BaTiS₃ in No. 36 | HSE06 hybrid DFT | calculated least direct gap 0.78 eV [observed: BaTiS3 (quasi-1D hexagonal, P63cm): band gap 0.28 eV (optical absorption)]